Calculated properties

Task: estimate the DFT-LDA result for Te substituting for Si (site 2 of 3) in open-framework Si (Si24) (Cmcm) (1 in 36).
Answer: largest atomic spin magnetic moment 0.000 μ_B

Task: estimate the GGA-PBEsol result for the (0001) face of Ag₄In (R3̄m, #166) (11.7 Å slab) (remark: doubtful).
Answer: density of states within about 0.2 eV of the Fermi energy 0.376 states/eV per atom

Task: estimate the GGA-PBEsol result for the (110) surface of rock-salt ZnO (Fm-3m) (7.6 Å film).
Answer: γ_surf 1.65 J/m^2

Q: What does r²SCAN give for La₄SnSb₂ (I4̄2d, #122)?
A: The a-axis length is 9.760 Å and the length of lattice vector c is 9.769 Å.

Task: estimate the HISS result for the (10-11) surface of Nb4Rh (R-3m) (11.4 Å film) (remark: doubtful: it includes the strain energy of another functional's geometry).
Answer: γ_surf 2.95 J/m^2

Task: estimate the DFT-LDA result for ordered NaBr₀.₅Cl₀.₅ (P4/mmm, #123).
Answer: computed energy gap 4.50 eV

Q: What does r²SCAN give for an As-on-Po substitution in Hg₂PoTe (P4/mmm, #123) (1/8 substitution)?
A: The density of states within about 0.4 eV of the Fermi energy is 0.555 states/eV per atom.

Task: estimate the HSE result for Cu2Sb-type MnAlGe (P4/nmm, #129).
Answer: density of states within about 0.4 eV of the Fermi energy 0.320 states/eV per atom, spin polarization near the Fermi level -32.55 % and largest atomic spin magnetic moment 3.329 μ_B
As measured, it has an ordered moment of 1.4 μB (powder, for Mn, neutron diffraction).